Simulation summary

* cubic lithium barium fluoride (LiBaF3) (Pm-3m), on the r2SCAN structure: HSE06, changed by as much as spin-orbit coupling changes the semilocal one theoretical energy band gap 8.70 eV; vs experimental value: optical gap = 10.08 eV (single crystal, VUV absorption edge)
* cubic CaZrO3 (Pm-3m): PBEsol theoretical energy band gap 3.29 eV
* chalcopyrite CdSiAs2 (I-42d), on the r2SCAN structure: HSE06 with spin-orbit coupling theoretical energy band gap 1.38 eV; vs experimental value: band gap = 1.55 eV (chalcopyrite)
* orthorhombic chromium(III) oxychloride (CrOCl) (Pmmn), on the r2SCAN+U+rVV10 structure: HSE06 theoretical energy band gap 3.33 eV; vs experimental value: band gap = 3.2 eV
* zircon-type europium orthovanadate, on the r2SCAN structure: r2SCANh theoretical energy band gap 2.25 eV
* MoSi2-type OsAl2: vdW-DF-cx theoretical energy band gap 0.29 eV
* tetragonal Zn3P2S8 (P-4n2), on the r2SCAN structure: QSGW theoretical energy band gap 4.70 eV; vs experimental value: band gap = 3.12 eV (optical)
* orthorhombic Eu3Sb4S9 (Pnma): r2SCAN theoretical energy band gap 0.00 eV
* TlTaS3 (Pnma), on the r2SCAN structure: HISS theoretical energy band gap 1.32 eV; vs experimental value: optical gap = 0.78 eV (at an unstated temperature)
* spinel cadmium chromium selenide (Fd-3m), on the r2SCAN structure: CAM-B3LYP theoretical energy band gap 3.81 eV; vs experimental value: optical gap = 1.3 eV (spinel, 298 K)
* Rb3Ta2AsS11 (Cc), on the r2SCAN+rVV10 structure: LAK theoretical energy band gap 2.31 eV; vs experimental value: optical gap = 2.21 eV (powder, electronic absorption spectroscopy)
* rhombohedral K3B6O10Br (R3m), on the r2SCAN structure: DD-r2SCANH with spin-orbit coupling theoretical energy band gap 8.62 eV